DFT results

HfPd3Zn2 (space group P4/mmm) | DFT-PBEsol | bulk modulus: 161 GPa
orthorhombic Pb$_{2}$Sb$_{2}$O$_{4}$BrCl (space group Amm2) | DFT (LDA) | CBM effective mass: 0.29 mₑ
monoclinic Mg$_{2}$Ca$_{2}$Sr$_{2}$AsP$_{3}$ (space group Cm) | DFT (LDA) | heat of formation: -1.15 eV/atom
monoclinic Au$_{2}$AsPO$_{8}$ (space group C2), uniaxial ε_[010] = +3.6%, ε$_{⊥}$ = 0 | DFT (r2SCAN) | wavenumber of the lowest-lying optical phonon at the Brillouin zone centre (negative if imaginary): 89.59 cm⁻¹ | mean electronic dielectric constant ε$_{∞}$: 3.864 | mean long-wavelength refractive index: 1.966
tetragonal Au$_{2}$CaGe$_{2}$ (space group I4/mmm) | r²SCAN-L | atomic volume: 20.9 Å^3/atom; vs measured: volume 20.08 Å³/atom (diffraction)
Al3P2As (space group Imm2) | rVV10 (remark: doubtful) | CBM effective mass: 0.33 mₑ
rhombohedral Al$_{5}$N$_{2}$P$_{2}$As (space group R3m) | DFT (LDA) (remark: doubtful: it includes the strain energy of another functional's geometry) | heat of formation: -0.66 eV/atom
orthorhombic GaAgZr (space group Amm2) | SevenNet-l3i5 (machine-learned potential) | max. Γ phonon freq. (computed cell): 199.2 cm⁻¹